{"compound": "hexagonal NaAgLiSb", "space_group": "P6_3mc", "method": "vdW-DF-cx", "remark": "doubtful: the cell and its end members may not have kept one structure", "ΔH_mix relative to Na2LiSb (P63/mmc) and Ag2LiSb (P63/mmc) [meV/atom]": -9.308}
{"compound": "monoclinic Ag2HfCl2Br4", "space_group": "C2/m", "method": "DFT-r2SCAN", "remark": "without LO-TO splitting", "top zone-centre optical mode [1/cm]": 289}
{"compound": "rhombohedral ZnHfAs2", "space_group": "R-3m", "method": "DFT-HSE06", "formation energy from the elements [eV/atom]": -0.52}
{"compound": "antifluorite Na2S", "method": "PET-OMat-S (machine-learned potential)", "mean atomic volume [Å³ per atom]": 23.6, "measured": "volume = 23.39 Å³/atom (diffraction)"}
{"compound": "triclinic CdAl2SeTe3", "space_group": "P1", "system": "at the lattice parameters of ZnAl2SeTe3", "method": "DFT-PBEsol", "average nearest-neighbour interatomic distance [Å]": 2.520, "average Cd-site bond length (4 nearest neighbors) [Å]": 2.731}
{"compound": "rhombohedral ordered In0.5Al0.5Sb", "space_group": "R3m", "system": "+0.8% uniaxial strain parallel to [11-20]", "method": "DFT-PBEsol", "ΔE vs. the undeformed cell [meV/atom]": 0.412, "applied uniaxial stress (σ > 0 for tension) [GPa]": 0.517}
{"compound": "rhombohedral LuZnPO", "space_group": "R-3m", "system": "[1-100] axis strained by -2.4%, remaining dimensions unchanged", "method": "DFT-r2SCAN", "theoretical energy band gap [eV]": 1.18}
{"compound": "hexagonal Sc2CSb", "space_group": "P6_3/mmc", "method": "DFT-r2SCAN", "average DOS within approximately ±0.2 eV of the Fermi level [states/eV per atom]": 0.289}
{"compound": "rhombohedral GaAlNP", "space_group": "R3m", "system": "+0.5% biaxial strain parallel to (0001)", "method": "MACE-MPA-0 (machine-learned potential)", "ΔE vs. the undeformed cell [meV/atom]": 0.436, "⟨σ_∥⟩ (tension positive) [GPa]": 0.879}
{"compound": "monoclinic RbKAgAs", "space_group": "P2_1/m", "method": "DFT-PBEsol", "remark": "doubtful", "ε_∞ (isotropic average)": 7.022, "long-wavelength index of refraction (isotropic average)": 2.650}
{"compound": "orthorhombic ScGaAl3As5", "space_group": "Imm2", "method": "DFT-HSE06", "theoretical minimum direct band gap [eV]": 1.890}
{"compound": "phi-AgIn2", "space_group": "I4/mcm", "system": "-4.5% biaxial strain parallel to (110)", "method": "DFT (LDA)", "remark": "doubtful", "ΔE vs. the undeformed cell [meV/atom]": 25.86}
{"compound": "rhombohedral Pb2LaTaO6", "space_group": "R-3", "method": "SevenNet-0 (machine-learned potential)", "bulk modulus B_0 [GPa]": 90}
{"compound": "orthorhombic BaSrCo3O5", "space_group": "Amm2", "method": "DFT-PBEsol", "magnetic moment per atom [μB/atom]": 0.41}
{"compound": "monoclinic ordered HfTa0.5Nb0.5S2Se2", "space_group": "C2/m", "method": "DFT (LDA)", "average DOS within approximately ±0.4 eV of the Fermi level [states/eV per atom]": 0.428}
{"compound": "tetragonal CuIn2AsSe2", "space_group": "I-4m2", "system": "+1.5% biaxial strain parallel to (001)", "method": "DFT-HSE06", "theoretical energy band gap [eV]": 0.39}